First-principles data

The (110) surface of PbO2 (lead oxide) (I4/m, #87) (15.9 Å film) was studied in TASK, where its E_vac − E_CBM equals 6.88 eV.
Within PBEsol, a neutral aluminum vacancy defect in ZnAl2Se4 (zinc aluminum selenide) (P-42m, #111) (56-atom cell, from the pure elements) is found to have an E_form of 4.01 eV.
Within LDA, the (11-20) surface of LiO (lithium oxide) (P-6m2, #187) (9.3 Å film) (remark: doubtful: it includes the strain energy of another functional's geometry) is found to have a surface energy of 1.06 J/m^2.
Ta2WVS8 (Imm2) was studied in LDA, where its near-Fermi-level density of states (DOS, window half-width ≈ 0.4 eV) equals 0.555 states/eV per atom.
Within r²SCAN+D3(BJ), a neutral sulfur antisite on the molybdenum site (site 1 of 2) in VMo2NbS8 (vanadium molybdenum niobium sulfide) (Cm, #8) (24-atom cell) is found to have a near-Fermi-level density of states (DOS, window half-width ≈ 0.4 eV) of 0.427 states/eV per atom.
A (111) film of Cu2P (copper phosphide) (about 12 Å thick) was studied in r2SCAN, where its vacuum work function equals 4.71 eV.
ZnO (zinc oxide) (Pbca, #61) was studied in PBEsol, where its cell volume per atom equals 12.3 Å³ per atom. In the lab, ZnO (P63mc) shows a volume of 11.90 Å³/atom (293 K, diffraction).
Within AM05, silicon incorporated on the arsenic sublattice (4-fold site) in As2 Mg4 P2 Pb1 (P4/mmm, #123) (1 in 8) (remark: doubtful: it includes the strain energy of another functional's geometry) is found to have an energy of substitution of 0.88 eV.
A neutral tungsten vacancy defect (site 1 of 4) in TaW4MoN6 (tantalum tungsten molybdenum nitride) (P3m1, #156) (48-atom cell) was studied in r2SCAN, where its mean outward relaxation of the nearest neighbours around the defect equals 0.030 Å and its maximum host-atom displacement Δr_max equals 0.261 Å.
The (100) surface of Ca3HfZr2N6 (calcium hafnium zirconium nitride) (C2/m, #12) (14.1 Å film) was studied in vdW-DF3-opt2 (remark: doubtful: it includes the strain energy of another functional's geometry), where its surface energy equals 1.20 J/m^2.
The (001) surface of Cl2 Co1 S2 (C2/m, #12) (20.9 Å film) was studied in r2SCAN, where its average nearest-neighbor distance equals 2.138 Å, its slab thickness between the outermost nuclei equals 20.11 Å and its minimum nearest-neighbour distance equals 1.912 Å.
Within r2SCAN, H2 Mg2 P1 Ra2 Sb1 (Pm, #6) is found to have an energy of mixing ΔE_mix (reference states: RaMgPH and RaMgSbH, both in space group P3m1) of 8.841 meV per atom.